When Cu3TaS3Te (R3m) (-1% uniaxial strain along [1-100]) is calculated with B3LYP, the theoretical energy gap is 2.89 eV.
We ran DFT-HSE06 on monoclinic Ba2CoHgO4 (P2/m, No. 10) (remark: doubtful) and found that its theoretical energy gap is 2.94 eV.
When tetragonal Sc5PtAg4 (P4/mmm, No. 123) is calculated with DFT-r2SCAN, the theoretical energy gap is 0.00 eV.
When Ge3Si2C (P3m1) is calculated with r2SCAN-L, the theoretical energy gap is 0.00 eV.
When triclinic ordered Zn0.4Cd0.6Se0.1S0.1Te0.8 (P1, No. 1) is calculated with DFT-HSE06, the theoretical energy gap is 1.64 eV.
We ran DFT-HSE06 on monoclinic HfSnPt2S8 (C2/m, No. 12) (C2/m order with 33% unlike pairs) and found that its theoretical energy gap is 1.66 eV.
When trigonal Hf3PtSe8 (P-3m1, No. 164) is calculated with rev-vdW-DF2, the theoretical energy gap is 0.15 eV.
We ran HSE06+D3(BJ) on monoclinic CH7N7O4 (Pc, No. 7) (-2% biaxial strain in the (001) plane) (remark: doubtful: the cell isn't fully relaxed) and found that its theoretical energy gap is 3.93 eV.
We ran DFT-HSE06 on trigonal Tl2LiMnH6 (P-3m1, No. 164) (remark: doubtful) and found that its theoretical energy gap is 1.15 eV.
We ran DD-RSH-CAM on H8NC3Cl (P21/c) (-1.2% uniaxial strain along [010]) and found that its theoretical energy gap is 9.35 eV.
Experimentally, unstrained Ti2Rh (phase not stated) has a band gap of 0 eV (a metal, no gap). When Ti2Rh (I4/mmm) (-1.5% uniaxial strain along [001]) is calculated with DFT-HSE06, the theoretical energy gap is 0.00 eV.
When trigonal CdHg5S5Se (P3m1, No. 156) is calculated with vdW-DF3-opt2, the theoretical energy gap is 0.00 eV.
In the lab, unstrained MnS2 (Pa-3) shows a band gap of 2.0 eV (approximate value quoted from Zhou et al.). We ran DFT-HSE06 on cubic MnS2 (Fd-3m, No. 227) (on the lattice of TiS2) and found that its theoretical energy gap is 0.18 eV.
We ran PBEsol+DMFT on rhombohedral TlCrF6 (R-3, No. 148) (+1.5% biaxial strain in the (0001) plane, other dimensions held) and found that its theoretical energy gap is 2.87 eV.
When cubic LaAlF6 (Fm-3m, No. 225) (+2% uniaxial strain along [110]) is calculated with EV93, the theoretical energy gap is 6.25 eV.
We ran DFT (LDA) on tetragonal GePbC (I-4m2, No. 119) and found that its theoretical energy gap is 0.00 eV.
We ran DFT-r2SCAN on tetragonal GdNiSb2 (P4/nmm, No. 129) and found that its theoretical energy gap is 0.00 eV.
We ran DFT-PBEsol on Ta4Mo3 (I4/mmm) (-1% uniaxial strain along [100]) and found that its theoretical energy gap is 0.00 eV.
We ran DFT-r2SCAN on MnIrCoSn (F-43m) (+2% uniaxial strain along [110], other dimensions held) and found that its theoretical energy gap is 0.00 eV.
When AuSbS2 (Pnma) (at 3 GPa) is calculated with evGW@r2SCAN, the theoretical energy gap is 1.35 eV.
We ran DFT-PBEsol on Mo6Co (R-3m) (at 1.5 GPa) and found that its theoretical energy gap is 0.00 eV.
We ran DFT-r2SCAN on monoclinic ordered Ba0.5Ca0.5Rh2In (P2/m, No. 10) (+3.6% biaxial strain in the (001) plane, other dimensions held) and found that its theoretical energy gap is 0.00 eV.
We ran PBEsol+D3(BJ) on cubic Rb2AgTlF6 (Fm-3m, No. 225) and found that its theoretical energy gap is 0.36 eV.
We ran HLE17 on rhombohedral Cd2CrAl3O8 (R-3m, No. 166) (+3.38% shear strain between [11-20] and [0001]) and found that its theoretical energy gap is 2.66 eV.